Simulation summary

Cs$_{2}$ZnGe$_{3}$Se$_{8}$ in P2$_{1}$2$_{1}$2$_{1}$, #19; HSE06; calculated E$_{g}$: 2.47 eV [expt.: band gap 2.31 eV (orthorhombic)]
brucite Mg(OH)$_{2}$; PBE0 (remark: of the electrons alone, at long wavelengths); n: 1.55; refractive index anisotropy (Δn): 0.00945 [expt.: refractive index 1.566 (brucite, at 589 nm), size of the birefringence 0.02 (brucite, at 589 nm, uniaxial positive)]
Mn$_{3}$B$_{4}$ in Immm, #71; AM05; m$_{spin}$(Mn): 1.47 Bohr magnetons [expt.: ordered moment 0.44 μB (powder, for Mn, Mn at 4(g) site, neutron diffraction)]
KSb$_{5}$S$_{8}$ in Pc, #7, on the r2SCAN+rVV10 structure; G0W0 and the Wannier-Mott model, for the lowest exciton, which may be dark or indirect (remark: with the binding by the Wannier–Mott model); calculated optical band gap: 2.25 eV [expt.: optical gap 1.82 eV (crystalline)]
beryl (Be$_{3}$Al$_{2}$Si$_{6}$O$_{18}$); HSE06+D3; K$_{0}$: 191 GPa [expt.: bulk modulus 170 GPa (beryl, single crystal, isothermal, single-crystal XRD compression)]
EuMg$_{2}$Sb$_{2}$ in P$\bar{3}$m1, #164; r²SCAN+rVV10; cohesion energy: 3.23 eV per atom
PtTe in R$\bar{3}$m, #166; r²SCAN+rVV10; cohesion energy: 4.68 eV per atom
CsSmGeSe4 in P212121, on the r2SCAN+rVV10 structure; HSE06 (remark: 4f levels left out); calculated E$_{g}$: 2.57 eV [expt.: band gap 2.2 eV]
La$_{10}$OSe$_{14}$ in I4$_{1}$/acd, #142; PBE+D3; a: 15.805 Å; lattice constant c: 20.915 Å [expt.: a = 15.888, c = 21.014 Å (153 K, diffraction)]
mullite-type Bi$_{2}$Ga$_{4}$O$_{9}$; BLYP; ΔH$_{f}$: -1.64 eV per atom
AgAsSe2 in R-3m, on the r2SCAN structure; DD-RSH-CAM with spin-orbit coupling; calculated E$_{g}$^dir: 1.07 eV [expt.: AgAsSe2 (rocksalt (B1), Fm-3m): band gap 0.9 eV]
BaAg2SnS4 in I222, on the r2SCAN structure; HSE06; calculated E$_{g}$: 1.40 eV [expt.: band gap 1.77 eV (orthorhombic, single crystal)]
B11 ZrAg in P4/nmm; revPBE+D3; atomic volume: 19.1 A^3/atom [expt.: volume 19.85 Å³/atom (diffraction)]
B1 PbS; PBE0; isotropic shear modulus: 33.2 GPa; tensile modulus (isotropic): 83.7 GPa; isotropic Poisson's ratio: 0.262; elastic modulus C$_{11}$: 138 GPa; elastic modulus C$_{12}$: 18.7 GPa; elastic modulus C$_{13}$: 18.7 GPa [expt.: shear modulus 27.9 GPa (isotropic average of measured elastic constants), Young's modulus 83.3 GPa (galena, isotropic mean value for mineral), Poisson's ratio 0.276 (isotropic average of measured elastic constants), C11 127 GPa (galena, single crystal, 298 K), C12 29.8 GPa (galena, single crystal, 298 K)]
type-I clathrate Ba$_{4}$Au$_{3}$Ge$_{20}$; PBEsol; compressional wave velocity v$_{p}$: 3.82 km s⁻¹; transverse sound velocity v$_{t}$: 1.94 km s⁻¹; Debye temperature (Θ$_{D}$): 227 K [expt.: Debye temperature 249 K (type-I clathrate, calorimetric, heat capacity)]
Tl$_{2}$Hg$_{3}$Se$_{4}$ in C2/c, #15; SCAN; a: 12.249 Å; unit-cell parameter b: 6.895 Å; lattice constant c: 13.756 Å; lattice parameter β: 115.99 deg